Within DFT (r2SCAN), CoCuAs (space group P4/nmm) is found to have a crystallographic density D$_{x}$ of 8.345 g cm⁻³, a mean nearest-neighbour distance of 2.369 angstrom, a lattice constant a of 3.742 angstrom, a lattice parameter c of 5.611 angstrom and an average Cu-site bond length (first coordination sphere) of 2.399 angstrom.

SnHf$_{3}$S$_{7}$Se (space group #156) was studied in rev-vdW-DF2, where its calculated E$_{gap}$ equals 0.41 eV.

CrB-type manganese monoboride (+2% biaxial strain in the (001) plane) was studied in PET-OMat-S (machine-learned potential), where its V/N equals 8.5 A^3/atom. When unstrained MnB (Pnma) is measured, the volume is 8.58 Å³/atom (diffraction).

InSiTe3 (space group P-31m) (+4.5% shear strain between [11-20] and [1-100]) was studied in r2SCAN+D3(BJ), where its mean nearest-neighbour distance equals 2.559 angstrom, its shortest Si nearest-neighbour distance equals 2.308 angstrom and its longest Si bond length in the first coordination shell equals 2.520 angstrom.

Within PBEsol+D3, C$_{16}$H$_{14}$IN$_{3}$S$_{2}$ (space group #1) (at 4.5 GPa) is found to have a m$_{e}$* of 2.30 m0.

YAuTe2 (space group R-3m) was studied in hybrid DFT (HSE06) (remark: doubtful: it includes the strain energy of another functional's geometry), where its ΔE$_{f}$ equals -0.86 eV/atom.

Sr3ZrTi2O9 (space group P-3m1) (on the lattice of Ba3ZrTi2O9) was studied in hybrid DFT (HSE06), where its m$_{e}$* equals 0.63 m0.

Within PET-OMAD-S (machine-learned potential), Pt$_{3}$V$_{2}$ (space group #139) (remark: without LO-TO splitting) is found to have a top zone-centre optical mode of 311 cm^-1.

CS2 (space group Cmce) (-0.8% biaxial strain in the (001) plane) was studied in rVV10, where its optical transition energy (median) equals 3.864 eV.

U (space group Cmcm) was studied in DFT (r2SCAN), where its calculated E$_{gap}$ equals 0.00 eV. In experiments on it, the band gap is 0 eV (a metal, no gap).

Within DFT (r2SCAN), AgGaO2 (space group Pna21) is found to have a longest Ga bond length in the first coordination shell of 1.853 angstrom.

GaSn$_{3}$ (space group #221) was studied in AM05, where its DOS within ~0.2 eV of E$_{F}$ equals 0.533 states/eV per atom.

Within DFT (r2SCAN), Nb$_{6}$HfC$_{2}$N$_{5}$ (space group #44) (at 16 GPa) is found to have a calculated E$_{gap}$ of 0.00 eV.

Ag$_{4}$HF$_{3}$ (space group #221) was studied in GW (G0W0 from r2SCAN), where its calculated E$_{gap}$ equals 1.84 eV.

Within DFT (r2SCAN), GaAlZn$_{2}$Y (space group #17) is found to have a DOS within ~0.4 eV of E$_{F}$ of 0.229 states/eV per atom and an energy relative to the Pma2 ordering of -0.682 meV atom⁻¹.

cubic double perovskite strontium aluminum tantalate (+0.5% biaxial strain in the (110) plane) was studied in DFT (PBEsol), where its optical transition energy (median) equals 8.637 eV, its energy difference ΔE with respect to the unstrained lattice equals 0.604 meV atom⁻¹ and its mean biaxial stress (tension positive) equals 1.864 GPa.

Within WC, Be5Fe (space group F-43m) is found to have a DOS within ~0.2 eV of E$_{F}$ of 0.536 states/eV per atom, a spin polarisation in the vicinity of the Fermi level of -55.93 % and a maximum site-projected spin moment of 1.313 Bohr magnetons.

Cu2InBSe4 (space group C2) was studied in r2SCAN0, where its optical transition energy (median) equals 6.707 eV.

Li3NpS4 (space group C2/c) was studied in DFT (PBEsol), where its crystallographic density D$_{x}$ equals 4.476 g cm⁻³, its mean nearest-neighbour distance equals 2.552 angstrom, its lattice constant a equals 7.322 angstrom, its b lattice parameter equals 14.82 angstrom, its lattice parameter c equals 6.359 angstrom and its angle β between the conventional lattice vectors a and c equals 123.9 deg.

Al4BN4P (space group R3m) was studied in hybrid DFT (HSE06), where its DOS within ~0.2 eV of E$_{F}$ equals 0.100 states/eV per atom.

Within PBEsol+DMFT, bismuth manganite (space group #160) is found to have a largest long-lived d-shell local moment in the paramagnetic state of 3.873 Bohr magnetons and an instantaneous d-shell moment (maximum over sites) of 4.002 Bohr magnetons.

GaB$_{4}$Sb$_{3}$P$_{2}$ (space group #160) was studied in DFT (r2SCAN) (remark: doubtful: the result may have an error that comes from the set-up or the analysis), where its average Sb-site bond length (first coordination sphere) equals 2.356 angstrom.

Within GLLB-SC, Zn$_{5}$MgSe$_{2}$Te$_{4}$ (space group #156) (+1.2% biaxial strain in the (0001) plane) is found to have a calculated min. direct gap of 1.444 eV.

Al$_{3}$GaIn$_{3}$As$_{7}$ (space group #160) was studied in hybrid DFT (HSE06), where its calculated E$_{gap}$ equals 1.10 eV.

Bi$_{3}$SbV$_{4}$O$_{16}$ (space group #3) (+0.8% biaxial strain in the (100) plane) was studied in DFT (r2SCAN) (remark: doubtful), where its hole effective mass m$_{h}$* harmonically averaged over directions equals 1.376 m0.

Ru$_{4}$RhHf$_{5}$ (space group #123) (+2% biaxial strain in the (001) plane) was studied in DFT (r2SCAN) (remark: doubtful), where its DOS within ~0.2 eV of E$_{F}$ equals 0.337 states/eV per atom and its energy difference ΔE with respect to the unstrained lattice equals 17.40 meV atom⁻¹.

Within MN12-SX, cubic magnesium germanide is found to have a calculated E$_{gap}$ of 0.71 eV. In the lab, it shows a band gap of 0.55 eV (polycrystal, thermal gap, extrapolated to 0 K).

Nb4W3Mo2 (space group P-3m1) was studied in r2SCAN+SOC, where its DOS within ~0.2 eV of E$_{F}$ equals 0.553 states/eV per atom.

Within SevenNet-0 (machine-learned potential), Cs2InF5 (space group P4/mmm) (+0.75% biaxial strain in the (001) plane) is found to have a V/N of 25.4 A^3/atom.

Within PET-OMAD-S+D3(BJ) (machine-learned potential), Si$_{2}$HCl$_{5}$ (space group #14) is found to have a ΔE$_{f}$ of -1.02 eV/atom.

Within DFT (r2SCAN), BaNiPb3 (space group I4mm) is found to have a DOS within ~0.2 eV of E$_{F}$ of 0.387 states/eV per atom.

Within sX-LDA, 1T-titanium(IV) sulfide (+1% uniaxial strain along [0001]) is found to have a calculated E$_{gap}$ of 0.41 eV. Experiment gives TiS2 (P-3m1) a band gap of 0.3 eV (give or take 0.1, an indirect gap, at an unstated temperature, by angle-resolved photoemission, on a nearly stoichiometric sample).